When BaLa2ZnO5 (I4/mcm) is calculated with DFT-r2SCAN, the volume per atom is 15.3 A^3/atom. Experimentally, it has a volume of 15.38 Å³/atom (diffraction). When KCeIO6 (P312) (NSP calculation) is calculated with DFT-r2SCAN, the volume per atom is 17.6 A^3/atom. We ran r2SCAN+rVV10 on YNBr (C2/m) and found that its volume per atom is 20.6 A^3/atom. When CaLa2S4 (Pbam) is calculated with DFT-r2SCAN, the volume per atom is 25.9 A^3/atom. We ran DFT-r2SCAN on SrCaIrH5 (P4/nmm) and found that its volume per atom is 12.8 A^3/atom. When LaPt3S4 (Pm-3n) is calculated with DFT-r2SCAN, the volume per atom is 19.1 A^3/atom. We ran DFT-PBE on cubic Rb2SiF6 (Fm-3m) and found that its volume per atom is 17.9 A^3/atom. We ran r2SCAN+rVV10 on BaPbBr4 (P21/m) and found that its volume per atom is 31.9 A^3/atom. When CsTaI6 (C2/c) is calculated with r2SCAN+rVV10, the volume per atom is 40.5 A^3/atom. When Ag2PSe3 (P312) is calculated with r2SCAN+D4, the volume per atom is 23.4 A^3/atom. Measurements on Ag2PSe3 (P212121) find a volume of 22.54 Å³/atom (diffraction). When Rb2PtP2 (Cmcm) is calculated with DFT-PBE, the volume per atom is 30.0 A^3/atom. We ran r2SCAN+rVV10 on Rb2VI2Br4 (Fmmm) and found that its volume per atom is 33.7 A^3/atom.